Simulation summary

With hybrid DFT (HSE06), we obtain for GeSi5C5Sn [No. 156] (at 5 GPa) a theoretical band gap of 0.00 eV.
With DFT-PBEsol, we obtain for Cu2GaAlSe4 [No. 121] a formation energy of -0.52 eV per atom.
With DFT (r2SCAN), we obtain for AlB2-type MgB2 [No. 191] a density of states within about 0.4 eV of the Fermi level of 0.213 states/eV per atom, a Drude plasma energy (mean over directions) of 7.088 eV, a Drude plasma energy (in the basal plane) of 7.254 eV, a Drude plasma energy (along c) of 6.743 eV, a resistivity times mean free path, ρλ (mean over directions) of 9.312 10⁻¹⁶ Ω m² and a resistivity times mean free path, ρλ (in the basal plane) of 8.634 10⁻¹⁶ Ω m². Experiment gives it a plasma energy of 6.3 eV (roughly, along c, from the spectral weight below 1.7 eV, at room temperature, by ellipsometry and reflectivity, on a single crystal) and a plasma energy of 6.3 eV (in the basal plane, 295 K, ellipsometry and reflectivity).
Calculations on TiAl5 [No. 182] with DFT (r2SCAN) yield a formation energy of -0.21 eV per atom.
With hybrid DFT (HSE06), we obtain for Ga2AlPBi2 [No. 119] a density of states within about 0.2 eV of the Fermi level of 0.008 states/eV per atom.
Calculations on Cd3ZnS2Se2 [No. 160] with hybrid DFT (HSE06) yield a theoretical band gap of 1.74 eV.
Calculations on CsRbKBi [No. 216] (fixed CsRbKSb cell) with hybrid DFT (HSE06) yield a theoretical band gap of 1.09 eV.
Calculations on Ag2In2GeO6 [No. 12] with DFT-PBEsol yield a formation energy of -1.19 eV per atom.
Calculations on LiHfIrGe [F-43m] with DFT-PBEsol (remark: without LO-TO splitting) yield a highest zone-center phonon of 406 cm⁻¹.
Calculations on Sr2PdPt [R3m] (on the lattice of Sr2PdCu) with DFT (r2SCAN) yield a mean distance to the nearest neighbour of 2.864 Å and a mean distance from the Pt site to its 3 nearest neighbours of 2.524 Å.
With LDA (VWN), we obtain for YTiB4 [No. 191] a theoretical band gap of 0.00 eV.
Calculations on CaO2 [No. 33] (biaxial ε∥ = -2%, (001) plane) with DFT-PBEsol yield an energy relative to the unstrained cell of 5.176 meV/atom and a mean in-plane stress, positive in tension of -3.438 GPa.